Computed values

1. RbMgP3O6 (R3): HSE06 hybrid DFT calculated smallest direct gap 5.468 eV
2. wurtzite BeO (P63mc): WC calculated smallest direct gap 7.547 eV [experimental value: band gap = 10.6 eV (wurtzite)]